Calculated properties

compound  space group  system  functional  remark  result  experiment
Ba2CuAu  #194  -0.75% uniaxial strain along [1-100]  CHGNet 0.3.0 (machine-learned potential)  -  lowest optical phonon frequency at Γ (imaginary shown as negative) 11.19 1/cm  -
In4P2AsSb  #115  -  r2SCAN  -  theoretical min. direct gap 0.218 eV  -
TaRu5Si4  #123  -  PET-OMat-S (machine-learned potential)  without LO-TO splitting  ω_max(Γ) 447 1/cm  -
Gd3RbNa2S6  #12  -  HSE06  -  lowest optical phonon frequency at Γ (imaginary shown as negative) 73.90 1/cm  -
MgZnSSe  #25  +2% biaxial strain in the (001) plane  HSE12  -  V/N 23.1 Å³ per atom  -
GeO2  P-3m1  -  TASK  -  theoretical min. direct gap 5.340 eV  GeO2 (rutile, P42/mnm): band gap 4.68 eV
3R-MoSSe  R3m  -  r2SCAN+D3(BJ)  -  lowest optical phonon frequency at Γ (imaginary shown as negative) 210.0 1/cm  -
Ca2Zn2S3Se  #6  -  PBEsol  -  polycrystalline shear wave velocity 2.098 km s⁻¹; elastic Debye temperature θD 244.6 K  -
HfSn3S5Se3  R3m  -  r2SCAN  -  orientationally averaged effective hole mass (harmonic average) 0.509 m₀  -
KCuSe  #194  -  OFR2  -  V/N 23.5 Å³ per atom  volume 24.06 Å³/atom (diffraction)
Zr2WN3  #164  -  PET-OMat-S (machine-learned potential)  -  VRH shear modulus G 98.12 GPa; VRH-averaged elastic modulus E 262.9 GPa; single-crystal elastic constant C11 382.6 GPa; single-crystal elastic constant C12 214.7 GPa; single-crystal elastic constant C13 222.4 GPa; single-crystal elastic constant C33 380.9 GPa  -
MnNi5  Cmmm  +2.25% shear strain between [100] and [010]  HSE06  -  theoretical Eg 0.00 eV  -
ordered Ga0.8Al0.2P  #82  on the lattice of Ga4AlAs5  r2SCAN  -  theoretical min. direct gap 1.673 eV  -
Ta4NiAl  #97  -  rMS-RPBEl  -  V/N 16.2 Å³ per atom  -
Ti4VIr3  #139  -  PET-OMat-S (machine-learned potential)  -  lowest optical phonon frequency at Γ (imaginary shown as negative) 120.0 1/cm  -
In2Al3As3Sb2  #160  -  HSE06  doubtful: the gap is so narrow that the bands may be inverted  electron band mass 0.07 m₀  -